{"formula": "orthorhombic GeSiO4", "sg": "Cmmm", "case": "ε_biax = -1% in the (001) plane", "xc": "DFT (r2SCAN)", "atomic volume [Å³/atom]": 8.4}
{"formula": "inverse perovskite SnSr3O", "xc": "SCAN", "atomic volume [Å³/atom]": 27.2}
{"formula": "orthorhombic Ti3WSi4", "sg": "Pmm2", "xc": "HSEsol", "DOS within ~0.2 eV of EF [states/eV per atom]": 0.327}
{"formula": "YRh2B2C", "sg": "I4/mmm", "xc": "DFT (r2SCAN)", "basal-plane resistivity due to electron-phonon scattering at 300 K [uOhm cm]": 17.09, "c-axis electron-phonon resistivity at 300 K [uOhm cm]": 21.46, "electron-phonon interaction constant lambda": 0.392, "average distance an electron travels between collisions at 300 K [nm]": 8.168}
{"formula": "hexagonal SnCuSr", "sg": "P63/mmc", "xc": "DFT (LDA)", "formation energy from the elements [eV atom⁻¹]": -0.42}
{"formula": "orthorhombic Au2Rb2SeS", "sg": "Amm2", "xc": "r²SCAN+D3(BJ)", "εs": 7.5}
{"formula": "hexagonal Pd5Mo", "sg": "P-62m", "xc": "EAM (force field)", "elastic constant C44 [GPa]": 27.60, "ν_VRH": 0.393, "longitudinal acoustic velocity (polycrystalline average) [km s⁻¹]": 4.350, "vt (polycrystal) [km s⁻¹]": 1.827, "elastic-constant Debye temperature TD [K]": 247.5}
{"formula": "orthorhombic HgCs2ClBr3", "sg": "Immm", "case": "ε_biax = -0.5% in the (100) plane", "xc": "DFT (r2SCAN)", "lowest optical phonon frequency at Γ (imaginary shown as negative) [cm^-1]": 31.66, "orientationally averaged electronic relative permittivity εr,∞": 3.375, "directionally averaged long-wavelength refractive index": 1.837}
{"formula": "rhombohedral Cd2AuNi", "sg": "R3m", "xc": "DFT (PBEsol)", "formation energy from the elements [eV atom⁻¹]": 0.09}
{"formula": "trigonal ZrMo3Se8", "sg": "P-3m1", "case": "fixed Hf3ZrSe8 cell", "xc": "PBEsol+DMFT", "largest persistent d-electron local moment in the paramagnet [μB]": 1.190, "largest instantaneous d-shell magnetic moment [μB]": 2.179, "quasiparticle mass renormalization": 2.164}
{"formula": "tetragonal AlHg3La", "sg": "I4mm", "case": "fixed LaZn3Al cell", "xc": "MACE-MPA-0 (machine-learned potential)", "remark": "without LO-TO splitting", "highest-frequency Γ mode without LO–TO splitting [cm^-1]": 424}
{"formula": "monoclinic SiGeS4", "sg": "P21", "xc": "SevenNet-l3i5+D3(BJ) (machine-learned potential)", "atomic volume [Å³/atom]": 22.7}
{"formula": "monoclinic Ga4CdZnO8", "sg": "C2/m", "case": "under +3.6% shear between [001] and [010]", "xc": "DFT (r2SCAN)", "εs": 12.7}
{"formula": "Sc4In2YN7", "sg": "R3m", "xc": "DFT (LDA)", "calculated bandgap [eV]": 0.63}
{"formula": "trigonal Hg5S4Te", "sg": "P3m1", "xc": "Stillinger-Weber (force field)", "K0 [GPa]": 62}
{"formula": "orthorhombic CaSrBaF6", "sg": "Imm2", "xc": "AM05", "remark": "doubtful: it includes the strain energy of another functional's geometry", "formation energy from the elements [eV atom⁻¹]": -3.85}
{"formula": "rhombohedral CuAgSr2", "sg": "R3m", "xc": "DFT (r2SCAN)", "atomic volume [Å³/atom]": 34.0}
{"formula": "monoclinic HfO2", "case": "pressurized to 6 GPa", "xc": "WC", "calculated direct band gap [eV]": 4.235, "expt.": "HfO2 (monoclinic, P21/c) at ambient pressure: smallest direct gap = 5.61 eV (powder, 300 K, diffuse reflectance)"}
{"formula": "monoclinic Ga2In2PSb3", "sg": "Cm", "case": "pressurized to 3 GPa", "xc": "SevenNet-l3i5 (machine-learned potential)", "remark": "without LO-TO splitting", "highest-frequency Γ mode without LO–TO splitting [cm^-1]": 346}
{"formula": "tetragonal Mo2W2Si7Ge", "sg": "I4mm", "xc": "MS-PBEl", "calculated bandgap [eV]": 0.00}
{"formula": "Ru", "xc": "DFT (r2SCAN)", "remark": "without LO-TO splitting", "highest-frequency Γ mode without LO–TO splitting [cm^-1]": 258}
{"formula": "orthorhombic Lu4Se3S3", "sg": "Pmc21", "xc": "DFT (PBEsol)", "harmonic average of the effective mass of holes over crystal directions [mₑ]": 0.895, "GH [GPa]": 37.82, "Young's modulus E in the Hill approximation [GPa]": 97.19, "ν_VRH": 0.285, "longitudinal acoustic velocity (polycrystalline average) [km s⁻¹]": 3.940}
{"formula": "Ti4AuGaC2", "sg": "P-6m2", "xc": "DFT (r2SCAN)", "formation energy from the elements [eV atom⁻¹]": -0.83}
{"formula": "tetragonal PtRu2", "sg": "I4/mmm", "xc": "r²SCAN+rVV10", "formation energy from the elements [eV atom⁻¹]": -0.02}